{"compound": "rhombohedral Y2ScAlN4 (yttrium scandium aluminum nitride)", "space_group": "R-3m", "method": "DFT (PBE)", "density [g/cm³]": 5.139, "mean distance to the nearest neighbour [Å]": 2.279, "lattice constant a [Å]": 3.282, "lattice constant c [Å]": 31.77, "mean distance from the Al site to its 6 nearest neighbours [Å]": 2.201}
{"compound": "rhombohedral ScBi2FeO6 (scandium bismuth iron oxide)", "space_group": "R3", "system": "under uniaxial strain of -0.75% in the [0001] direction", "method": "DFT (PBE)", "remark": "not the ground state", "largest spin moment on one atom [μB]": 4.137}
{"compound": "SnPtS4", "space_group": "C2/m", "system": "-1.5% biaxial strain in the (001) plane", "method": "PBE+D3(BJ)", "lowest optical phonon at the zone centre (negative if imaginary) [cm⁻¹]": 94.75, "mean electronic relative permittivity": 11.56, "long-wavelength refractive index (mean over directions)": 3.400}
{"compound": "In2Cu", "space_group": "Fm-3m", "system": "at 20 GPa, started as Fm-3m", "method": "PBE+D3(BJ)", "volume [Å³/atom]": 17}
{"compound": "orthorhombic Ta2V3CN4", "space_group": "Amm2", "method": "DFT (PBE)", "density of states within about 0.2 eV of the Fermi level [states/eV per atom]": 0.402}
{"compound": "rock-salt BaO", "space_group": "Fm-3m", "method": "PET-OMat-S+D3(BJ) (machine-learned potential)", "remark": "without LO-TO splitting", "highest zone-center phonon frequency [cm-1]": 106, "observed": "highest zone-centre phonon = 146 cm⁻¹ (infrared TO mode)"}
{"compound": "tausonite (SrTiO3)", "system": "+0.75% (001) biaxial strain", "method": "PET-MAD-S 1.6 (machine-learned potential)", "energy relative to the unstrained cell [meV/atom]": 1.486, "mean in-plane stress, positive in tension [GPa]": 2.650}
{"compound": "rhombohedral Li2MgMn3O8 (lithium magnesium manganese oxide)", "space_group": "R-3m", "system": "-0.8% (0001) biaxial strain", "method": "DFT (PBEsol)", "net magnetic moment [μB/atom]": 0.6, "observed": "Li2MgMn3O8 (P4332): net moment = 0.643 μB/atom (roughly, at 1.8 K, by magnetisation measurements, on a polycrystal)"}
{"compound": "monoclinic HfTiNb2N4 (hafnium titanium niobium nitride)", "space_group": "P2/m", "system": "-0.75% (001) biaxial strain", "method": "DFT (PBEsol)", "density of states within about 0.2 eV of the Fermi level [states/eV per atom]": 0.400, "energy relative to the unstrained cell [meV/atom]": 1.888, "mean in-plane stress, positive in tension [GPa]": -3.719}
{"compound": "rhombohedral WSeTe", "space_group": "R3m", "method": "DFT (LDA)", "volume [Å³/atom]": 22}
{"compound": "Ge4SSe7", "space_group": "C2", "system": "+1.5% biaxial strain in the (010) plane, other dimensions held", "method": "PBE+D3(BJ)", "remark": "doubtful", "hole mass (harmonic mean over directions) [m_e]": 0.522}
{"compound": "cubic KF (potassium fluoride)", "space_group": "Fm-3m", "method": "PET-MAD-S 1.6+D3(BJ) (machine-learned potential)", "volume [Å³/atom]": 18, "observed": "volume = 19.11 Å³/atom (diffraction)"}
{"compound": "trigonal MgSnAs2 (magnesium tin arsenide)", "space_group": "P3m1", "method": "SevenNet-l3i5 (machine-learned potential)", "formation energy [eV/atom]": -0.3}
{"compound": "Ga3AlN4", "space_group": "P-43m", "method": "SevenNet-0+D3(BJ) (machine-learned potential)", "volume [Å³/atom]": 11}
{"compound": "hexagonal HfWN2 (hafnium tungsten nitride)", "space_group": "P-6m2", "method": "DFT (PBE)", "density of states within about 0.2 eV of the Fermi level [states/eV per atom]": 0.157, "mean Fermi velocity [10⁵ m/s]": 2.627, "shear modulus (Hill average) [GPa]": 192.3, "Young's modulus (Hill average) [GPa]": 473.7, "elastic constant C11 [GPa]": 560.5, "elastic constant C12 [GPa]": 175.6}
{"compound": "tetragonal NbRu", "system": "[110]–[001] shear strain: +2.4%", "method": "DFT (PBEsol)", "density of states within about 0.2 eV of the Fermi level [states/eV per atom]": 1.151, "mean Fermi velocity [10⁵ m/s]": 4.652, "energy relative to the unstrained cell [meV/atom]": 1.508, "shear stress [GPa]": 1.313}
{"compound": "tetragonal SnPb2S3 (tin lead sulfide)", "space_group": "I4/mmm", "system": "under uniaxial strain of -0.75% in the [001] direction", "method": "PET-OMAD-S (machine-learned potential)", "energy relative to the unstrained cell [meV/atom]": 0.632, "uniaxial stress, positive in tension [GPa]": -1.085}
{"compound": "LaY2LuO6", "space_group": "P3m1", "system": "+4.5% uniaxial strain along [0001]", "method": "DFT (PBE)", "mean transverse strain [%]": -1.063}
{"compound": "trigonal Sc2Ge2Te5", "space_group": "P-3m1", "system": "under uniaxial strain of +3% in the [1-100] direction", "method": "rev-vdW-DF2", "lattice constant a [Å]": 4.258, "lattice constant c [Å]": 16.91, "density [g/cm³]": 5.561, "mean distance to the nearest neighbour [Å]": 2.922, "shortest distance from Te to its first shell of neighbours [Å]": 2.847, "longest distance from Te to its first shell of neighbours [Å]": 3.114}
{"compound": "trigonal Ga2AlNAs2", "space_group": "P3m1", "method": "HSEsol", "theoretical band gap [eV]": 0.0}
{"compound": "orthorhombic CdZn6O7 (cadmium zinc oxide)", "space_group": "Imm2", "system": "+1.6% (010) biaxial strain", "method": "DFT (PBEsol)", "remark": "doubtful: the gap is so narrow that the bands may be inverted", "hole mass (harmonic mean over directions) [m_e]": 0.199}
{"compound": "YTaO4", "space_group": "P-4m2", "method": "DFT (LDA)", "remark": "without LO-TO splitting", "highest zone-center phonon frequency [cm-1]": 683, "observed": "YTaO4 (M fergusonite (monoclinic)): highest zone-centre phonon = 825 cm⁻¹ (Raman-active modes only, Raman spectroscopy)"}
{"compound": "trigonal GaInAsSb", "space_group": "P3m1", "method": "PBE0", "remark": "doubtful: the run may have ended in a false, metastable or unconverged electronic or spin state", "theoretical smallest direct gap [eV]": 0.603}
{"compound": "β-Co", "method": "revPBE", "density of states within about 0.2 eV of the Fermi level [states/eV per atom]": 1.184, "mean Fermi velocity [10⁵ m/s]": 3.700, "spin polarisation near the Fermi level [%]": -74.23, "shear modulus (Hill average) [GPa]": 86.06, "Young's modulus (Hill average) [GPa]": 223.7, "elastic constant C11 [GPa]": 250.3, "observed": "Young's modulus = 199.7 GPa (β (fcc), 298 K), C11 = 225 GPa (298 K); Co (P63/mmc): shear modulus = 76.3 GPa"}
{"compound": "tetragonal Sr2HfSnO6 (strontium hafnium tin oxide)", "space_group": "P4/mmm", "method": "SevenNet-0 (machine-learned potential)", "volume [Å³/atom]": 14}
{"compound": "NiAs-type FeO", "method": "DFT (PBE)", "remark": "not the ground state", "net magnetic moment [μB/atom]": 2.0}
{"compound": "tetragonal NiHgPb4 intermetallic", "space_group": "I422", "method": "revTPSS", "volume [Å³/atom]": 25}
{"compound": "tetragonal SrTi2ZrO6 (strontium titanium zirconium oxide)", "space_group": "P4/mmm", "method": "DFT (r2SCAN)", "volume [Å³/atom]": 12}
{"compound": "orthorhombic LaCo5 intermetallic", "space_group": "Cccm", "system": "under uniaxial strain of -3.6% in the [010] direction", "method": "DFT (PBEsol)", "net magnetic moment [μB/atom]": 1.1, "observed": "unstrained LaCo5 (CaCu5 type, P6/mmm): saturation moment per atom = 1.18 μB"}
{"compound": "monoclinic Cd2SeTe", "space_group": "Cm", "method": "DFT (PBEsol)", "volume [Å³/atom]": 31}
{"compound": "Mn2AlB2 MAB phase", "system": "under uniaxial strain of +1% in the [100] direction", "method": "DFT (r2SCAN)", "theoretical band gap [eV]": 0.0, "observed": "unstrained Mn2AlB2 (Cmmm): band gap = 0 eV (metallic, no gap)"}
{"compound": "NbSe2", "system": "sheet, +2% biaxial strain in its plane", "method": "GFN1-xTB (tight binding)", "density of states within about 0.2 eV of the Fermi level [states/eV per atom]": 1.603, "energy relative to the unstrained cell [meV/atom]": 4.955, "mean in-plane stress, positive in tension [N/m]": 1.128}